With SCAN, we obtain for a neutral niobium antisite on the beryllium site (12-fold site) in NbBe12 in #139 (52-atom cell) a D(E) averaged from about 0.4 eV below to about 0.4 eV above E_F of 0.192 states/eV per atom.

Calculations on a lead atom occupying a titanium lattice site in C54 TiSi2 (1 in 12) with HSE06 hybrid DFT yield a D(E) averaged from about 0.4 eV below to about 0.4 eV above E_F of 0.286 states/eV per atom.

Calculations on a neutral Ti vacancy in TiW2Mo4Al in R-3m (32-atom cell) with HISS yield a D(E) averaged from about 0.4 eV below to about 0.4 eV above E_F of 0.637 states/eV per atom.

Calculations on CoAu2Ga2 in P3m1 with vdW-DF-cx yield a D(E) averaged from about 0.4 eV below to about 0.4 eV above E_F of 0.727 states/eV per atom, a spin polarization P close to the Fermi level of -39.76 % and a maximum local spin moment of 0.890 μ_B.

Calculations on Cu2Sb-type AlMnGe with r2SCAN meta-GGA yield a D(E) averaged from about 0.4 eV below to about 0.4 eV above E_F of 0.345 states/eV per atom, a spin polarization P close to the Fermi level of 33.79 % and a maximum local spin moment of 2.599 μ_B. In experiments on it, the ordered moment is 1.4 μB (powder, for Mn, neutron diffraction).

With DFT (PBEsol), we obtain for Co8CN3 in #12 a D(E) averaged from about 0.4 eV below to about 0.4 eV above E_F of 0.882 states/eV per atom and an alloy formation enthalpy from the Pnnm parent compounds Co2N and Co2C of -7.545 meV per atom.

Calculations on Al6MnTa6 in #166 with r2SCAN meta-GGA (remark: not the ground state) yield a D(E) averaged from about 0.4 eV below to about 0.4 eV above E_F of 0.535 states/eV per atom, a spin polarization P close to the Fermi level of -20.97 % and a maximum local spin moment of 3.092 μ_B.

Calculations on AlHgZn2Sr2 in #187 with SG4 yield a D(E) averaged from about 0.4 eV below to about 0.4 eV above E_F of 0.619 states/eV per atom.

With DFT (PBEsol), we obtain for a lithium atom occupying a germanium lattice site in hexagonal Fe3Ge (1 in 6) a D(E) averaged from about 0.4 eV below to about 0.4 eV above E_F of 0.843 states/eV per atom, a spin polarization P close to the Fermi level of -11.75 %, a M_tot per cell of 37.61 μ_B and a maximum local spin moment of 2.176 μ_B.

With SG4, we obtain for a platinum atom occupying a gold lattice site in Au3Ni2Ti3 in #189 (1 in 9) a D(E) averaged from about 0.4 eV below to about 0.4 eV above E_F of 0.904 states/eV per atom.

With DFT (PBEsol), we obtain for a neutral Ru-on-Mg antisite in MgVRuCo in F-43m (32-atom cell) a D(E) averaged from about 0.4 eV below to about 0.4 eV above E_F of 0.633 states/eV per atom, a spin polarization P close to the Fermi level of 6.69 %, a M_tot per cell of 2.343 μ_B and a maximum local spin moment of 0.480 μ_B.

Calculations on a neutral Ga vacancy (next to 4 Ga, 2 Hf and 6 Ti) in HfTi5Ga6 in Immm (36-atom cell) with BEEF-vdW yield a D(E) averaged from about 0.4 eV below to about 0.4 eV above E_F of 0.776 states/eV per atom.

Calculations on an antimony atom occupying a selenium lattice site (site 2 of 4) in MoWTa2Se8 in #187 (1 in 32) with HSE06+D3(BJ) (remark: doubtful: the cells may differ in a second way, such as a distortion that only some of them made, so their differences needn't come from the stated change) yield a D(E) averaged from about 0.4 eV below to about 0.4 eV above E_F of 0.344 states/eV per atom.

With HSE06 hybrid DFT, we obtain for a titanium substitutional in rhombohedral Sb in #166 (1 in 32) a D(E) averaged from about 0.4 eV below to about 0.4 eV above E_F of 0.308 states/eV per atom.

Calculations on a neutral aluminum self-interstitial in Al2Co in #123 (24-atom cell) with r2SCAN+rVV10 yield a D(E) averaged from about 0.4 eV below to about 0.4 eV above E_F of 0.460 states/eV per atom.

With SOGGA, we obtain for a tin atom occupying an aluminum lattice site in AlZn2AgLa4 in #166 (1 in 4) a D(E) averaged from about 0.4 eV below to about 0.4 eV above E_F of 0.973 states/eV per atom.

With DFT (PBEsol), we obtain for Fe substituting for Ni in La2NiRuO6 in P21/c (1 in 4) a D(E) averaged from about 0.4 eV below to about 0.4 eV above E_F of 0.444 states/eV per atom, a spin polarization P close to the Fermi level of -59.89 %, a M_tot per cell of 18 μ_B and a maximum local spin moment of 3.601 μ_B.

With OFR2, we obtain for an iron atom occupying a palladium lattice site (site 2 of 2) in D022 Pd3V (1 in 24) (remark: doubtful: the cells may be in different spin or electronic states, so their differences needn't come from the stated change) a D(E) averaged from about 0.4 eV below to about 0.4 eV above E_F of 0.870 states/eV per atom, a spin polarization P close to the Fermi level of -12.48 %, a M_tot per cell of 1.989 μ_B and a maximum local spin moment of 2.953 μ_B.

With r2SCAN meta-GGA, we obtain for Ni8Al in I4/mmm a D(E) averaged from about 0.4 eV below to about 0.4 eV above E_F of 1.012 states/eV per atom, a spin polarization P close to the Fermi level of -62.71 % and a maximum local spin moment of 0.599 μ_B.

Calculations on Ge substituting for C (site 2 of 2) in Mo2C in P-31m (1 in 9) with vdW-DF3-opt1 yield a D(E) averaged from about 0.4 eV below to about 0.4 eV above E_F of 0.668 states/eV per atom.

Calculations on a lanthanum atom occupying a barium lattice site in AuMgBa in #187 (1 in 8) with DFT (PBEsol) yield a D(E) averaged from about 0.4 eV below to about 0.4 eV above E_F of 0.733 states/eV per atom.

With DFT (PBEsol), we obtain for a neutral C vacancy (next to 3 Sc and 3 Y) in YSc3C2S2 in P3m1 (32-atom cell) a D(E) averaged from about 0.4 eV below to about 0.4 eV above E_F of 0.231 states/eV per atom.

Calculations on a niobium atom occupying a titanium lattice site in Ti2Hf3Sb3 in #193 (25% Nb) with HSEsol yield a D(E) averaged from about 0.4 eV below to about 0.4 eV above E_F of 0.621 states/eV per atom.

Calculations on Mo15SiSb11 in #8 with HSE06 hybrid DFT yield a D(E) averaged from about 0.4 eV below to about 0.4 eV above E_F of 0.407 states/eV per atom.